First-principles data

When Ag2LaO4 (space group I41/a, tetragonal) is calculated with DFT (PBE), the mean atomic volume is 14.2 Å3/atom.
In experiments on CsMo2O8Pr (Pccm), the volume is 16.91 Å³/atom (diffraction). When CsMo2O8Pr (space group Pccm, orthorhombic) is calculated with HSE06 hybrid DFT, the mean atomic volume is 17.6 Å3/atom.